Calculated properties

SnGa$_4$Sb$_2$Te (I-42m, No. 121) | HSE06 with spin-orbit coupling where it matters, at 300 K | density-of-states mass of the holes in HSE06 0.48 mₑ
VTiO$_3$ (R3c, No. 161) | r2SCAN+U+rVV10 | density 4.72 g/cm³ | energy above competing phases 15 meV/atom
Al$_2$Zn$_2$Ce (I4/mmm, No. 139) | DFT-r2SCAN | volume 19.1 Å³ per atom
B$_4$C (Cm, No. 8), $\mathrm{Ag_{i}}$ | r2SCAN, against HSE06's band edges | defect's donor level, below the conduction-band bottom 1.06 eV | defect's acceptor level, above the valence-band top 2.74 eV | defect's deepest level, from the nearer band edge 1.06 eV
BeLi$_2$SiO$_4$ (C222$_1$, No. 20) | r2SCAN+rVV10 | volume 8.9 Å³ per atom; vs experimental value: BeLi2SiO4 (Pc): volume 8.88 Å³/atom (diffraction)
Pd$_7$ZrAs$_2$ (I4/mmm, No. 139) | DFT-r2SCAN | formation energy -0.57 eV per atom
Ga$_8$ZnNi$_6$ (R-3, No. 148) | DFT-r2SCAN | magnetic moment 0.00 μB per atom
NbTi$_2$O$_6$ (P-31m, No. 162) | DFT-r2SCAN | largest atomic moment 0.25 μB | magnetisation 0.12 T | size of the spin polarisation at Fermi level 92 % | lead of parallel spins over the best other order 11 meV per magnetic atom
beta-ZrSi (Cmcm), dilute Fe solute | DFT-r2SCAN | heat of solution of Fe on Zr's site 1.32 eV | heat of solution of Fe on Zr's site at saturation 1.92 eV | change of volume by one atom of Fe on Zr's site -5.9 Å³ | binding energy of Fe on Zr's site with a vacancy 0.25 eV
Co$_2$Mn$_2$GeSi (Pmc2$_1$, No. 26), transition: Curie | r2SCAN linear response, Monte Carlo | Curie temperature by linear response 639 K
Sc4In2O (I4/mmm) | r2SCAN+rVV10 | density 4.99 g/cm³ | energy above competing phases 63 meV/atom | cohesive energy 4.85 eV/atom | states at Fermi level 0.19 per eV per atom
BiLiO$_2$ (P4/nmm, No. 129) | DFT-r2SCAN | electronic permittivity by r2SCAN 7.52